First-principles data

formula, space group, case, theory, remark, result, lab value
ordered Ta₀.₃₇₅Nb₀.₆₂₅N, Imm2, +1.2% uniaxial strain along [001], LAK, -, calculated band-gap energy 0.00 eV, -
GaSe (gallium selenide), -, "two-dimensional (2D) nanosheet, -1.5% uniaxial strain in its plane, at right angles to a shortest lattice vector", MACE-MPA-0 (machine-learned potential), -, "strain energy Es 1.433 meV/atom; σ2D (uniaxial, tensile positive) -0.973 N/m", -
C₂NbV, P6̄m2, at 10 GPa, DFT (PBE), -, mean atomic volume 10.1 Å³/atom, -
ZrTiSi2, Pmmm, at 3 GPa, DFT (PBE), -, mean atomic volume 16.0 Å³/atom, -
Pd₃Se₅Te, P31m, -, PET-MAD-S 1.6 (machine-learned potential), -, B0 39 GPa, -
GeHgNa₂O₄, Pmm2, -, SevenNet-0+D3(BJ) (machine-learned potential), -, mean atomic volume 12.0 Å³/atom, -
AlGaCO, R3m, at 10 GPa, DFT (PBEsol), -, mean atomic volume 11.1 Å³/atom, -
AgO₃Ru, Fd3̄m, -, DFT (PBE), doubtful: it includes the strain energy of another functional's geometry, formation energy -0.57 eV per atom, -
α-tin selenide, Pnma, -1.2% biaxial strain in the (100) plane, DFT-LDA, doubtful: the gap is so narrow that the bands may be inverted, harmonic mean of the directional hole effective masses 0.175 m_0, "unstrained SnSe (orthorhombic, Pnma): hole mass 0.15 m_e (density-of-states)"
NaO₂Ti, R3m, -, DFT (PBEsol), -, formation energy -2.49 eV per atom, -
FeNbO₆Sn₂, P4/mmm, -, DFT (PBE), not the ground state, electronic DOS in a window of about ±0.2 eV centered on the Fermi energy 0.309 states/eV per atom; spin polarization near the Fermi level -46.62 %; largest on-site spin moment 3.209 μ_B, -
ordered Ta₀.₅Nb₀.₅, Cmmm, on the lattice of TaW, PET-OMAD-S (machine-learned potential), -, frequency of the lowest Γ-point optical mode (negative values denote imaginary frequencies) 108.8 1/cm, -
BiI₃ (bismuth triiodide), P3̄1m, -, PBE+D3(BJ), -, frequency of the lowest Γ-point optical mode (negative values denote imaginary frequencies) 34.56 1/cm; average high-frequency dielectric constant 6.821; long-wavelength refractive index n∞ averaged over polarisation directions 2.612; birefringence (ne − no) -0.327, "BiI3 (R-3): electronic permittivity 6.4 (along c), refractive index 3.13 (single crystal, at 1000 nm), size of the birefringence 0.22 (single crystal, at 1200 nm, 295 K, uniaxial negative)"
PPbTe₃, P2₁/c, -, DFT (PBEsol), -, mean atomic volume 30.3 Å³/atom, -
rutile hafnium oxide, -, -, DFT-LDA, -, effective mass of electrons 0.72 m_0, -
GdTh, Pm3̄m, -, DFT (PBEsol), not the ground state, largest on-site spin moment 7.061 μ_B, -